{"formula": "GaAlPSb", "sg": "P-4m2", "case": "Si substituting for P (next to 4 Al), 1 in 8", "xc": "DFT-PBEsol", "calculated widest gap near the Fermi level [eV]": 0.371, "calculated gap between filled and empty levels [eV]": 0.000}
{"formula": "modified spinel Zn2SiO4", "case": "cadmium-for-zinc substitution (CdZn) (site 2 of 3), site fraction 1/8", "xc": "DD-RSH-CAM", "calculated widest gap near the Fermi level [eV]": 5.766, "calculated gap between filled and empty levels [eV]": 5.766, "expt.": "undoped Zn2SiO4 (willemite, R-3): band gap 5.4 eV"}
{"formula": "InSeO3F", "sg": "P21/m, monoclinic", "case": "arsenic-for-oxygen substitution (AsO) (2-fold site), site fraction 1/12", "xc": "MS0", "calculated widest gap near the Fermi level [eV]": 1.212, "calculated gap between filled and empty levels [eV]": 1.212}
{"formula": "Ga2S2Te", "sg": "I41md, tetragonal", "xc": "PBE0", "calculated widest gap near the Fermi level [eV]": 3.785, "calculated gap between filled and empty levels [eV]": 3.785}
{"formula": "Ag3Cu3P2S8", "sg": "P1, triclinic", "xc": "DFT-r2SCAN", "calculated widest gap near the Fermi level [eV]": 1.460, "calculated gap between filled and empty levels [eV]": 1.460, "expt.": "Ag1.5Cu1.5PS4 (alloy, Pmn21): band gap 2.37 eV (diffuse reflectance)"}
{"formula": "Ba4GaTaO8", "sg": "Cmmm, orthorhombic", "case": "rubidium-for-barium substitution (RbBa) (site 1 of 2), 8.33% Rb substitution", "xc": "DFT-HSE06", "calculated widest gap near the Fermi level [eV]": 3.460, "calculated gap between filled and empty levels [eV]": 1.491, "net spin moment of the cell [μB]": 1, "largest spin moment on one atom [μB]": 0.773}
{"formula": "LiHAlPO5", "sg": "P-1", "case": "Sb substituting for P, 1 in 4", "xc": "DFT-HSE06", "calculated widest gap near the Fermi level [eV]": 5.740, "calculated gap between filled and empty levels [eV]": 5.740}
{"formula": "MnC2N2S2", "sg": "P-1", "xc": "DD-RSH-CAM", "calculated widest gap near the Fermi level [eV]": 5.025, "calculated gap between filled and empty levels [eV]": 5.025, "largest spin moment on one atom [μB]": 4.614, "expt.": "MnC2N2S2 (C2/m): band gap 4.2 eV (powder, diffuse reflectance), ordered moment 4.02 μB (for Mn, at 1.5 K, by neutron diffraction, on a powder)"}
{"formula": "In3NP2", "sg": "P3m1", "xc": "r2SCANh", "calculated widest gap near the Fermi level [eV]": 0.224, "calculated gap between filled and empty levels [eV]": 0.224}
{"formula": "KH3Cu2P2O8F2", "sg": "C2/m, monoclinic", "case": "neutral fluorine interstitial (F_i), 36-atom supercell", "xc": "DD-RSH-CAM", "remark": "doubtful: the moment doesn't fit the electron count, so bands are partly filled on this k-mesh", "calculated widest gap near the Fermi level [eV]": 6.660, "calculated gap between filled and empty levels [eV]": 0.000, "net spin moment of the cell [μB]": 2, "largest spin moment on one atom [μB]": 0.973}
{"formula": "ilmenite CdSnO3", "case": "beryllium-for-tin substitution (BeSn), site fraction 1/8", "xc": "DFT-HSE06", "calculated widest gap near the Fermi level [eV]": 1.145, "calculated gap between filled and empty levels [eV]": 1.031, "net spin moment of the cell [μB]": 2, "largest spin moment on one atom [μB]": 0.593, "expt.": "undoped CdSnO3 (ilmenite, R-3): band gap 3.07 eV"}
{"formula": "Ga2AlPSb2", "sg": "P1", "xc": "DFT-HSE06", "calculated widest gap near the Fermi level [eV]": 0.935, "calculated gap between filled and empty levels [eV]": 0.935}
{"formula": "Lu6WO12", "sg": "R-3, rhombohedral", "case": "sulfur-for-oxygen substitution (SO) (next to 4 Lu), 8.33% S substitution", "xc": "DFT-PBEsol", "calculated widest gap near the Fermi level [eV]": 2.463, "calculated gap between filled and empty levels [eV]": 2.463}
{"formula": "CaPbTi2O6", "sg": "Amm2, orthorhombic", "case": "neutral titanium on the calcium site (TiCa), 40-atom supercell", "xc": "DFT-HSE06", "remark": "doubtful: the moment doesn't fit the electron count, so bands are partly filled on this k-mesh", "calculated widest gap near the Fermi level [eV]": 1.868, "calculated gap between filled and empty levels [eV]": 0.000, "net spin moment of the cell [μB]": 1, "largest spin moment on one atom [μB]": 0.795}
{"formula": "Na3InCl6", "sg": "R3, rhombohedral", "case": "lead-for-sodium substitution (PbNa) (site 3 of 3), site fraction 1/9", "xc": "DFT-HSE06", "calculated widest gap near the Fermi level [eV]": 2.473, "calculated gap between filled and empty levels [eV]": 1.227, "net spin moment of the cell [μB]": 1, "largest spin moment on one atom [μB]": 0.452}
{"formula": "SrVO3", "sg": "P21/m", "case": "Nb substituting for V, 1 in 6", "xc": "HSEsol", "remark": "doubtful", "calculated widest gap near the Fermi level [eV]": 1.441}
{"formula": "In6GaSnP6", "sg": "R3, rhombohedral", "case": "two widely spaced dopants", "xc": "DFT-HSE06", "calculated widest gap near the Fermi level [eV]": 1.023, "calculated gap between filled and empty levels [eV]": 0.000}
{"formula": "W2Mo3S9Se", "case": "neutral Se-on-S antisite (site 1 of 9) in a sheet, 30-atom cell", "xc": "HISS", "calculated widest gap near the Fermi level [eV]": 2.264, "calculated gap between filled and empty levels [eV]": 2.264}
{"formula": "LiBeSb", "sg": "Cmc21", "case": "Mg substituting for Li, 1 in 8", "xc": "DFT-HSE06", "calculated widest gap near the Fermi level [eV]": 0.588, "calculated gap between filled and empty levels [eV]": 0.000}
{"formula": "BaInCrF6", "sg": "P3m1", "xc": "B3PW91", "calculated widest gap near the Fermi level [eV]": 4.329, "calculated gap between filled and empty levels [eV]": 4.329, "largest spin moment on one atom [μB]": 2.846}
{"formula": "MgC2", "sg": "P42/mnm, tetragonal", "case": "cobalt-for-magnesium substitution (CoMg), site fraction 1/16", "xc": "DFT-HSE06", "calculated widest gap near the Fermi level [eV]": 3.498, "calculated gap between filled and empty levels [eV]": 3.498, "net spin moment of the cell [μB]": 1, "largest spin moment on one atom [μB]": 1.014}
{"formula": "Rb2ThPbS4", "sg": "P2/m, monoclinic", "case": "neutral lead on the thorium site (PbTh), 32-atom supercell", "xc": "r2SCAN+rVV10", "remark": "doubtful: the moment doesn't fit the electron count, so bands are partly filled on this k-mesh", "calculated widest gap near the Fermi level [eV]": 2.437, "calculated gap between filled and empty levels [eV]": 0.000}
{"formula": "Y2InAlN4", "sg": "Pm, monoclinic", "xc": "mBEEF", "calculated widest gap near the Fermi level [eV]": 1.405, "calculated gap between filled and empty levels [eV]": 1.405}
{"formula": "AgNCO", "sg": "Cmcm, orthorhombic", "xc": "DD-r2SCANH", "calculated widest gap near the Fermi level [eV]": 4.251, "calculated gap between filled and empty levels [eV]": 4.251, "expt.": "optical gap 4.0 eV (optical)"}
{"formula": "Ba2SrCl6", "sg": "P-62m, hexagonal", "case": "sulfur-for-chlorine substitution (SCl) (12-fold site), site fraction 1/36", "xc": "DFT-r2SCAN", "calculated widest gap near the Fermi level [eV]": 2.885, "calculated gap between filled and empty levels [eV]": 1.057}
{"formula": "SnS2", "sg": "R-3m", "case": "Sc substituting for Sn (site 2 of 2), 1 in 12", "xc": "RS-DDH", "remark": "doubtful: the moment doesn't fit the electron count, so bands are partly filled on this k-mesh", "calculated widest gap near the Fermi level [eV]": 1.439, "calculated gap between filled and empty levels [eV]": 0.000, "net spin moment of the cell [μB]": 0.750, "largest spin moment on one atom [μB]": 0.099, "expt.": "undoped SnS2 (P-3m1): band gap 2.17 eV"}
{"formula": "Rb2VAs2", "sg": "Ibam, orthorhombic", "case": "chromium-for-vanadium substitution (Cr_V), site fraction 1/6", "xc": "B3PW91", "calculated widest gap near the Fermi level [eV]": 0.797, "calculated gap between filled and empty levels [eV]": 0.797, "net spin moment of the cell [μB]": 7, "largest spin moment on one atom [μB]": 3.055}
{"formula": "RbK2P", "sg": "Fm-3m, cubic", "case": "sulfur-for-phosphorus substitution (SP), site fraction 1/8", "xc": "DFT-HSE06", "calculated widest gap near the Fermi level [eV]": 1.012, "largest spin moment on one atom [μB]": 0.008}
{"formula": "Fe3Al2Si3", "sg": "P-1, triclinic", "xc": "DD-RSH-CAM", "calculated widest gap near the Fermi level [eV]": 0.963, "calculated gap between filled and empty levels [eV]": 0.963, "expt.": "band gap 0.18 eV (polycrystal, Arrhenius plot of resistivity)"}
{"formula": "RbIO3", "sg": "Pmn21, orthorhombic", "case": "fluorine-for-oxygen substitution (FO) (2-fold site), site fraction 1/24", "xc": "DD-r2SCANH", "calculated widest gap near the Fermi level [eV]": 3.490, "calculated gap between filled and empty levels [eV]": 3.490, "net spin moment of the cell [μB]": 1, "largest spin moment on one atom [μB]": 0.168, "expt.": "undoped RbIO3 (R3m): optical gap 4.0 eV (at an unstated temperature)"}
{"formula": "MoOCl4", "sg": "I4, tetragonal", "xc": "DD-r2SCANH", "calculated widest gap near the Fermi level [eV]": 2.927, "calculated gap between filled and empty levels [eV]": 2.927}
{"formula": "Zn8Se3Te5", "sg": "Cm, monoclinic", "case": "neutral tellurium vacancy (VTe) (site 5 of 5), 32-atom supercell", "xc": "AM05", "calculated widest gap near the Fermi level [eV]": 0.445, "calculated gap between filled and empty levels [eV]": 0.445}